Simulation summary

PbZrS$_{3}$ in Pnma
functional: HSE06 hybrid DFT
calculated smallest direct gap: 2.02 eV

cubic antiperovskite K$_{3}$OBr
functional: HSE06 hybrid DFT
calculated smallest direct gap: 2.15 eV

NaVO$_{2}$ in I4$_{1}$/a
functional: r2SCAN+U
calculated smallest direct gap: 1.51 eV

Th3P4-type Th$_{3}$As$_{4}$
functional: r2SCAN+U
calculated smallest direct gap: 0.63 eV
lab value: band gap 0.43 eV (experimental value quoted from the Gmelin handbook)

Lu$_{2}$YN$_{2}$I$_{3}$ in C2/m
functional: HSE06 hybrid DFT
calculated smallest direct gap: 2.28 eV

NaLu3O5 in Cm
functional: r2SCAN+rVV10
calculated smallest direct gap: 4.50 eV

K$_{2}$ReH$_{9}$ in R32
functional: r2SCAN meta-GGA
calculated smallest direct gap: 6.09 eV

YBiCl$_{6}$ in P$\bar{3}$
functional: HSE06 hybrid DFT
calculated smallest direct gap: 4.77 eV

LiCaF$_{3}$ in Cmcm
functional: HSE06 hybrid DFT
calculated smallest direct gap: 10.43 eV

Li$_{5}$CoCl$_{8}$ in Immm
functional: PBE+U
calculated smallest direct gap: 0.66 eV

Ca$_{2}$Hf$_{3}$Ta$_{2}$O$_{13}$ in P$\bar{1}$
functional: HSE06 hybrid DFT
calculated smallest direct gap: 5.11 eV

CuMnWCl$_{6}$ in P3
functional: r2SCAN+U
calculated smallest direct gap: 3.24 eV